DFT results

monoclinic Bi4Sb4Te5Se7 in #10 by MACE-MPA-0 (machine-learned potential) (remark: doubtful: it includes the strain energy of another functional's geometry) => heat of formation -0.27 eV atom⁻¹
monoclinic HfTiMo2O8 in #3 by GGA-PBEsol => heat of formation -2.55 eV atom⁻¹
monoclinic GaAl2BP4 in #6 by PET-OMat-S (machine-learned potential) => heat of formation -0.37 eV atom⁻¹
monoclinic ordered W0.5Mo0.5Si2 in #12 by GGA-PBE (remark: doubtful: it includes the strain energy of another functional's geometry) => heat of formation -0.39 eV atom⁻¹
monoclinic Rh3Te4 in #12 by PET-MAD-S 1.6 (machine-learned potential) => heat of formation -0.44 eV atom⁻¹
orthorhombic ThFeB4 in #65 by PET-OMat-S (machine-learned potential) => heat of formation -0.53 eV atom⁻¹
orthorhombic TaNb2Ge6 in #21 by PET-MAD-S 1.6 (machine-learned potential) => heat of formation -0.28 eV atom⁻¹
monoclinic ordered GaAs0.6Sb0.4 in #8 by PET-MAD-S 1.6 (machine-learned potential) => heat of formation -0.34 eV atom⁻¹
rhombohedral ordered Cs0.5Na0.5Cl in #166 by PET-MAD-S 1.6 (machine-learned potential) => heat of formation -2.13 eV atom⁻¹
orthorhombic ordered W0.5Mo0.5Te2 in #31 by r2SCAN+D3(BJ) => heat of formation -0.20 eV atom⁻¹
γ-Si3N4 in Fd-3m by PBE+D3(BJ) (remark: doubtful: it includes the strain energy of another functional's geometry) => heat of formation -1.18 eV atom⁻¹; vs expt.: formation enthalpy = -776 kJ/mol, or -1.149 eV/atom (powder, oxide melt drop solution calorimetry)
rock-salt potassium fluoride by revTPSS (remark: doubtful: it includes the strain energy of another functional's geometry) => heat of formation -2.68 eV atom⁻¹; vs expt.: formation enthalpy = -567.3 kJ/mol (298 K)
monoclinic CoFe in #13 by GGA-PBEsol => heat of formation 0.02 eV atom⁻¹
rhombohedral ordered MgS0.5Se0.5 in #160 by PET-OMAD-S (machine-learned potential) => heat of formation -1.31 eV atom⁻¹
monoclinic Zr4CN3 in #12 by SevenNet-l3i5 (machine-learned potential) => heat of formation -1.45 eV atom⁻¹
tetragonal MnCrFe8B4Si2 in #87 by GGA-PBEsol => heat of formation -0.41 eV atom⁻¹